Simulation summary

## SnHfNb2S8 in P3m1, neutral vacant sulfur site (site 2 of 8), supercell size: 48 atoms, reference: pure elements
r²SCAN+D3(BJ) results
ΔEf: 4.37 eV

## ordered W0.5Mo0.5S2 in Pm, atomically thin sheet, thickness 1 layer
GLLB-SC results
computed E_gap: 2.44 eV
measured: W0.5Mo0.5S2 (alloy, P63/mmc): optical gap = 1.87 eV (1 layer, reflectance contrast at room temperature)

## Ag10SbPS8 in Cm, neutral vacant silver site (site 3 of 6), 40-atom host supercell
r²SCAN results
computed maximum bandgap in the neighbourhood of the Fermi energy: 1.264 eV
computed energy gap between occupied and unoccupied states: 0.000 eV

## ordered PdSbTe0.75Se0.25 in R3
PBEsol results
ΔEf: -0.40 eV per atom